With DFT (r2SCAN), we obtain for orthorhombic calcium yttrium oxide (CaY2O4) in Cmcm a density of 4.74 g/cm³, an energy above competing phases of 74 meV/atom and a cohesive energy of 6.71 eV/atom. Calculations on hexagonal copper cobalt iodide (CuCoI3) in P63 with r2SCAN+U+rVV10 yield a density of 5.48 g/cm³ and an energy above competing phases of 114 meV/atom. Calculations on tetragonal osmium rhenium oxide (Os2ReO6) in P42/mnm with DFT-PBEsol yield a density of 11.46 g/cm³ and a states at Fermi level of 0.39 per eV per atom. Experimentally, KCrUO6 (P21/c) has a volume of 15.29 Å³/atom (293 K, diffraction). With r2SCAN+U, we obtain for monoclinic potassium chromium uranium oxide (KCrUO6) in P21/c a volume of 15.6 Å³ per atom. With DFT (r2SCAN), we obtain for cubic PdSO4 in Im-3m a net magnetic moment of 0.00 μB per atom. Calculations on Ti2WCrOs4 in I4/mmm with DFT (r2SCAN) yield a shear modulus of 146 GPa and a Young's modulus of 375 GPa. Calculations on orthorhombic Pr2NiO3F2 in Cccm with r2SCAN+U yield a density of 6.81 g/cm³ and an energy above competing phases of 111 meV/atom. With r2SCAN+rVV10 with independent particles and HSE06's gap, at long wavelengths, we obtain for tetragonal barium aluminum selenide (BaAl2Se4) in I422 (gap: HSE06, wavelength: 589, thickness: 500) a long-wave refractive index by independent particles of 2.22 and a long-wave birefringence by independent particles of 0.071. Calculations on FeBrF in P21/c with r2SCAN+rVV10 yield a density of 4.50 g/cm³, an energy above competing phases of 44 meV/atom and a cohesive energy of 3.93 eV/atom. In the lab, PbCl2 (Pnma) shows a volume of 25.91 Å³/atom (diffraction). Calculations on cubic lead chloride (PbCl2) in Fm-3m with hybrid DFT (HSE06) yield a volume of 28.9 Å³ per atom. Calculations on Y2Br3 in C2/m with r2SCAN+rVV10 yield a density of 4.70 g/cm³, an energy above competing phases of -14 meV/atom and a cohesive energy of 4.39 eV/atom. Calculations on trigonal erbium yttrium chloride (ErYCl6) in P-3 with hybrid DFT (HSE06) (remark: 4f levels left out) yield a computed least direct gap of 5.10 eV. With r2SCAN+rVV10, we obtain for triclinic RbTi2O3N in P-1 a formation energy of -2.66 eV per atom. Calculations on monoclinic chromium fluoride (Cr2F5) in C2/c with r2SCAN+U yield a computed band gap of 1.61 eV. Calculations on β-LiFePO4 with PBEsol+U+V yield a d share of the valence-band top by PBEsol+U+V of 18 %, a mean U by linear response of 7.48 eV and a mean V to the ligands by linear response of 0.99 eV. With DFT (r2SCAN), we obtain for Li4Ba3Sn8 in C2/m a formation energy of -0.59 eV per atom. With DFT (r2SCAN), we obtain for ThZrO4 in P-4m2 a net magnetic moment of 0.00 μB per atom. Calculations on tetragonal erbium rhodium germanide (ErRh2Ge2) in I4/mmm with DFT-PBE (remark: 4f levels left out) yield a computed band gap of 0.00 eV. With DFT-PBE, we obtain for orthorhombic Zr3Si2B4 in Cmmm a density of 5.65 g/cm³, an energy above competing phases of 267 meV/atom, a cohesive energy of 6.49 eV/atom and a states at Fermi level of 0.37 per eV per atom. Calculations on chalcopyrite LiInSe2 with DFT (r2SCAN) yield a net magnetic moment of 0.00 μB per atom. With DFT (r2SCAN), we obtain for orthorhombic strontium bismuth oxide (SrBiO3) in Pnma a net magnetic moment of 0.00 μB per atom. With hybrid DFT (HSE06), we obtain for tetragonal Cs2PdI2Br4 in I4/mmm a computed band gap of 0.66 eV. Calculations on monoclinic YB3O6 in C2 with DFT (r2SCAN) yield a net magnetic moment of 0.00 μB per atom. Calculations on orthorhombic calcium nickel germanide (CaNiGe2) in Cmcm with DFT (r2SCAN) yield a formation energy of -0.57 eV per atom.